Crystal	Space group	System	Method	Remark	Result	experimental value
VMn2Sn	Fm-3m	-	WC	-	net moment 0.24 μB/atom	-
WGeNi	I4mm	-	PW91	doubtful	density of states within about 0.2 eV of the Fermi level 0.245 states/eV per atom	-
BaSrTi2O6	Pmm2	-	PBEsol	-	lattice constant a 3.925 Å; lattice constant b 5.597 Å; lattice constant c 5.611 Å; density 5.613 g/cm³; mean distance to the nearest neighbour 2.067 Å	-
ilmenite-type manganese metagermanate	R3̄, rhombohedral	-	LAK	-	net moment 0.00 μB/atom	-
skutterudite LaRu₄P₁₂	-	-1% axial strain in the [001] direction	r²SCAN+D3(BJ)-ATM	-	volume 15.3 Å³/atom	-
Na₂TaO₃	C2/m, monoclinic	-	PET-OMat-S (machine-learned potential)	-	lowest optical phonon at the zone centre (negative if imaginary) 84.33 cm⁻¹	-
Hf₃Zr₃O₂	C2, monoclinic	+2% isotropic strain within the (001) plane	SevenNet-l3i5 (machine-learned potential)	-	volume 18.3 Å³/atom	-
6R-lead diiodide	-	-	LDA	without LO-TO splitting	top optical phonon 117 cm-1	PbI2 (P-3m1): highest zone-centre phonon = 93.97 cm⁻¹ (film, Raman spectroscopy)
MnFe3	P4/mmm	-	rSCAN	-	net moment 1.90 μB/atom	-
Pb₃ZnS₄	R3̄m, rhombohedral	at p = 2 GPa	PBEsol	-	lattice constant a 3.958 Å; lattice constant c 39.49 Å; density 7.579 g/cm³; mean distance to the nearest neighbour 2.780 Å; shortest distance from Pb to its first shell of neighbours 2.885 Å; longest distance from Pb to its first shell of neighbours 2.912 Å	-
KLaTi₂O₆	Amm2, orthorhombic	same cell size and shape as KLaZr₂O₆	PBEsol	-	mean distance to the nearest neighbour 2.042 Å; mean distance from the Ti site to its 6 nearest neighbours 2.081 Å	-
ZrO2	P42/nmc	-	SevenNet-0 (machine-learned potential)	-	volume 11.8 Å³/atom	volume = 11.16 Å³/atom (diffraction)
In₂GaAlAs₄	Pmm2, orthorhombic	-	PBE	-	shear modulus (Hill average) 30.72 GPa; Young's modulus (Hill average) 77.57 GPa; Poisson's ratio (Hill average) 0.263; Vickers hardness (empirical estimate) 4.638 GPa; longitudinal speed of sound in a polycrystal 4.409 km/s; transverse speed of sound in a polycrystal 2.501 km/s	-
diarsenic trisulfide	P1̄, triclinic	-0.75% axial strain in the [100] direction	HSE06@PBE	-	calculated smallest direct gap 2.661 eV	unstrained As2S3 (phase not stated): smallest direct gap = 2.8 eV (single crystal, absorption)
Lu3Mn3Ga2Si	P-6	-3% biaxial strain in the (0001) plane, other dimensions held	PBEsol	-	density of states within about 0.2 eV of the Fermi level 0.827 states/eV per atom; spin polarisation near the Fermi level -21.21 %; largest spin moment on one atom 2.316 μB; energy relative to the unstrained cell 21.46 meV/atom; mean in-plane stress, positive in tension -7.021 GPa	-
K3GaSe3	P21/c	-1.5% biaxial strain in the (010) plane	PBE	-	hole mass (harmonic mean over directions) 2.303 m_e; energy relative to the unstrained cell 1.718 meV/atom; mean in-plane stress, positive in tension -0.500 GPa	-
KF	Fm-3m	+2% uniaxial strain along [001], other dimensions held	PBEsol	-	mean electron mass 0.54 m_e	-
SrSe₂	I4/mcm, tetragonal	-	PBEsol	-	static permittivity 11.7	-
barium titanium oxide	Amm2, orthorhombic	-	rigid-ion Morse (force field)	doubtful	volume 12.8 Å³/atom	volume = 12.87 Å³/atom (diffraction)
InSbSeTe₂	-	two-dimensional crystal	PBE	doubtful	ionization energy 5.38 eV	-
PbBi2Te4	-	sheet	HSE06@PBE	-	calculated band gap 1.32 eV	-
LaNbO4	P-4m2	at 12 GPa	HSE06	-	calculated smallest direct gap 3.193 eV	LaNbO4 (C2/c): optical gap = 4.35 eV (from a fit that allows for excitons, at an unstated temperature, by diffuse reflectance, on a powder)
LiVCl₄	I4₁md, tetragonal	-	PBE	doubtful: it includes the strain energy of another functional's geometry	energy of formation -1.41 eV/atom	-
YSiGeTaO8	I-4m2	-	PBEsol	-	calculated band gap 3.38 eV	-
polarite (BiPd)	-	+1% axial strain in the [100] direction	PBE	-	longest distance from Bi to its first shell of neighbours 3.284 Å; mean transverse strain -0.437 %	-
GeInSbS4	I-4m2	-	LDA	doubtful: it includes the strain energy of another functional's geometry	energy of formation -0.36 eV/atom	-
MgW	Cmmm	-2% biaxial strain in the (010) plane	PET-OMat-S (machine-learned potential)	-	volume 16.7 Å³/atom	unstrained MgW (P2/c): volume = 32.58 Å³/atom (diffraction)
anatase titania	-	+1% isotropic strain within the (001) plane	PBEsol	-	volume 11.4 Å³/atom	unstrained TiO2 (I41/amd): volume = 11.37 Å³/atom (298 K, diffraction)
SnSb2Te4	-	sheet, +1.5% biaxial strain in its plane	PBE	-	energy relative to the unstrained cell 3.168 meV/atom; mean in-plane stress, positive in tension 1.388 N/m	-
SnZnTe₂	R3̄m, rhombohedral	-	LDA	-	volume 26.0 Å³/atom	-
CsYZr2O6	P4/mmm	-	PET-OMat-S (machine-learned potential)	without LO-TO splitting	top optical phonon 775 cm-1	-
MnFePt3Ni3	P-4m2	-	PET-OMat-S (machine-learned potential)	-	shear modulus (Hill average) 85.10 GPa; Young's modulus (Hill average) 220.3 GPa; elastic constant C11 248.7 GPa; elastic constant C12 148.0 GPa; elastic constant C13 138.4 GPa; elastic constant C33 259.6 GPa	-